DFT results

We ran r²SCAN on cubic Tc3Ta [Pm-3m] (spin-unpolarized) and found that its bulk modulus B0 is 281 GPa.

We ran r²SCAN on tetragonal AlLaSiH [I41md] and found that its magnetization M is 0.0 Bohr magnetons per atom.

We ran GGA-PBE on hexagonal Gd4CH2Se3 [P63/mmc] and found that its average volume per atom is 19 Å3/atom.

We ran r²SCAN on orthorhombic Cu2SrP4 [Fddd] and found that its magnetization M is 0.0 Bohr magnetons per atom.

We ran r²SCAN on tetragonal Mn2LiNI2 [I4mm] and found that its magnetization M is 0.0 Bohr magnetons per atom.

When cubic PdTl2Cl6 [Fm-3m] is calculated with r2SCAN+rVV10, the average volume per atom is 25 Å3/atom.

We ran r²SCAN on hexagonal GaBeHf [P63/mmc] and found that its magnetization M is 0.0 Bohr magnetons per atom.

When Ba3TiWO8 [R3m] is calculated with HSE, the calculated E_gap is 4.9 eV.

When tetragonal NbK2O3F [I4mm] is calculated with r²SCAN, the theoretical density is 3.69 g/cm³, the formation energy ΔEcp relative to the most competing phases is -4 meV per atom and the atomization energy per atom is 5.33 eV per atom.

When trigonal NbSiN3 [P3m1] is calculated with r2SCAN+rVV10, the average volume per atom is 12 Å3/atom.

When rhombohedral LiNO3 [R-3c] is calculated with r²SCAN, the average volume per atom is 9 Å3/atom.

We ran r2SCAN+rVV10 on rhombohedral B2As4O9 [R3] and found that its ΔHf is -1.6 eV per atom.

When orthorhombic MnO2 [Pbcn] is calculated with a study of an altermagnet's splitting in HSE06 (with r2SCAN+U's k-mesh correction) (remark: from a coarse k-mesh), the mean altermagnetic spin-splitting energy calculated with the HSE06 hybrid functional is 0.057 eV.

We ran r2SCANh on orthorhombic AlZnLi3S4 [Pna21] and found that its average volume per atom is 18 Å3/atom.

When orthorhombic Ni2MgB2 [Cmmm] is calculated with r²SCAN, the mismatch between the occupied Ni d states and those of Cu is 0.45 eV.

We ran GGA-PBEsol on rocksalt LaTe [Fm-3m] and found that its average volume per atom is 33 Å3/atom. Measurements on it find a volume of 32.91 Å³/atom (diffraction).